Computed values

formula, space group, system, measured, functional, remark, result
Ti3MoCo2Si3, "Amm2, no. 38", -, -, MACE-MPA-0 (machine-learned potential), -, frequency of the lowest Γ-point optical mode (negative values denote imaginary frequencies) 139.7 cm^-1
Bi6S2Te7, "C2/m, no. 12", under biaxial strain of -4.5% in the (100) plane, -, GFN1-xTB (tight binding), -, volume 28.5 Å³ per atom
FeGaAl, "I4mm, no. 107", pressure: 4 GPa, -, HSE06, -, volume 12.2 Å³ per atom
AgLiCdSiSe4, I-4, -, -, PET-OMat-S (machine-learned potential), -, volume 25.5 Å³ per atom
Co2AgCuAl6, "P3m1, no. 156", -, -, HSE06, -, density of states within about 0.2 eV of the Fermi energy 0.252 states/eV per atom
1T-NbSe2, "P-3m1, no. 164", -2.4% strain applied along the [11-20] axis, "unstrained NbSe2 (trigonal prismatic polymorph): band gap = 0 eV (a metal, no gap)", GFN1-xTB (tight binding), -, calculated electronic band gap 0.00 eV
MnAl, "P4/mmm, no. 123", -2.25% strain applied along the [001] axis, -, MACE-MPA-0 (machine-learned potential), -, volume 13.3 Å³ per atom
CaZrPI, "R3m, no. 160", -, -, HSE06, doubtful: it includes the strain energy of another functional's geometry, heat of formation -1.15 eV atom⁻¹
BiSb2Te3, "P-3m1, no. 164", -, -, rev-vdW-DF2, -, volume 33.2 Å³ per atom
ordered AlP0.25As0.25Sb0.5, "Amm2, no. 38", pressure: 1 GPa, -, HSE06, -, calculated electronic band gap 1.29 eV
La2TiN2Se2, "I4/mmm, no. 139", in the unit cell of La2ZrN2Se2, -, HSE06, -, calculated direct band gap 0.959 eV
In2Al5As6Bi, R3m, -, -, SCAN+rVV10, -, density of states within about 0.4 eV of the Fermi energy 0.110 states/eV per atom
CrPt7, "I4/mmm, no. 139", +1.5% strain applied along the [001] axis, -, PBEsol, doubtful, magnetic moment 0.30 μ_B/atom
Hf2InO, P63/mmc, -, -, SevenNet-0 (machine-learned potential), doubtful: it relaxed to a cell whose proportions differ from the given one's by over 8%, bulk modulus K 164 GPa
Au8Zn2Al, "C2/m, no. 12", under biaxial strain of -2% in the (100) plane, -, PBEsol, -, density of states within about 0.4 eV of the Fermi energy 0.273 states/eV per atom; E_strained − E_unstrained 4.140 meV/atom; mean in-plane normal stress in the tension-positive convention -2.132 GPa
KHBr2, "R-3m, no. 166", -, -, PET-OMat-S+D3(BJ) (machine-learned potential), -, volume 35.9 Å³ per atom
PtPd3Ge4, "Pm, no. 6", "[100], [010] shear strain component = +2.25%", -, PBEsol, -, density of states within about 0.2 eV of the Fermi energy 0.258 states/eV per atom; E_strained − E_unstrained 2.007 meV/atom; shear stress component 1.795 GPa
Au7Cu2In2, "Immm, no. 71", -, -, r2SCAN, -, volume 17.9 Å³ per atom
Cs2CdSbH, P21/m, -, -, TASK, -, median optical transition energy 5.214 eV
Na2ZnGeTe4, I-4, on the lattice of Na2ZnSnTe4, -, B3LYP, -, calculated direct band gap 2.234 eV
Fe3CoSi4, R3, -, -, MACE-MPA-0 (machine-learned potential), -, heat of formation -0.55 eV atom⁻¹
Cs2MnF6, P-3m1, -1% biaxial strain in the (0001) plane, -, LDA, doubtful, average electron effective mass 6.93 mₑ
MoB, I41/amd, +2% uniaxial strain along [001], unstrained MoB (I41/amd): volume = 10.23 Å³/atom (diffraction), PET-OMat-S (machine-learned potential), -, volume 10.5 Å³ per atom
C10H8Br2Fe, P21, at 3 GPa, -, r2SCAN+D3(BJ), -, distance from bromine to the furthest atom in its first coordination sphere 1.872 Å; volume change -14.31 %